First-principles data

compound	symmetry	system	experimental value	method	volume [Å³ per atom]
ZnAs	Pbca, #61	at a pressure of 12 GPa	ZnAs (Pbca) at ambient pressure: volume = 19.49 Å³/atom (300 K, diffraction)	PET-OMat-S (machine-learned potential)	17
La2PtNiB2N2	P-4m2, #115	-	-	DFT (LDA)	13
Bi3ScSe3Te3	R3m	-	-	r2SCAN+rVV10	31
SrBi2S6	P-31m, #162	-1% uniaxial deformation along [1-100]	-	r2SCAN+SOC	28
AlBNP	Pmc2_1, #26	biaxially strained by +3% in the (100) plane	-	DFT-r2SCAN	12
MgTiRhTl	F-43m, #216	-	-	DFT-HSE06	17
Ca2V2O7	C2/m, #12	-	-	DFT-r2SCAN	15
ZrHfGe2O8	Immm, #71	at a pressure of 5 GPa	-	SG4	11
KRb3Sr4Bi2As2	Imm2	-	-	Hartree-Fock+SOC	49
Zr4CN3	Cmmm	-	-	r2SCAN+SOC	12
Ta2WMo	Fm-3m	-	-	DFT-HSE06	17
Ti5Mo	Cmmm	-	-	DFT-HSE06	17
alpha-Ta2C	-	-	volume = 13.77 Å³/atom (293 K, diffraction)	SevenNet-l3i5 (machine-learned potential)	14
AgLaCoAl2	P4/mmm	-	-	DFT-r2SCAN	20
CrB-type YSi	Cmcm	+1.6% uniaxial strain along [100]	-	DFT-HSE06	22
B2 CoFe	Pm-3m, #221	-	volume = 11.66 Å³/atom (diffraction)	DFT-r2SCAN	11
Sc3GaN	Pm-3m, #221	-	-	DFT (LDA)	16
GaB3N3As	R3m, #160	-	-	DFT-r2SCAN	9
Sc2ZrTiAg8	I4/mmm, #139	-	-	PET-OMat-S (machine-learned potential)	19
3C-SiC	F-43m, #216	-	volume = 10.35 Å³/atom (diffraction)	AM05	10
AuInSn	F-43m, #216	-	-	DFT-PBEsol	24
BaNiZnAs2	I-4m2, #119	-	-	MS-B86bl	21
Ga2Al4P3Bi3	P-4m2, #115	-	-	DFT (LDA)	25
ZnCN2	I-42d	-	volume = 13.16 Å³/atom (293 K, diffraction)	DFT-HSE06	13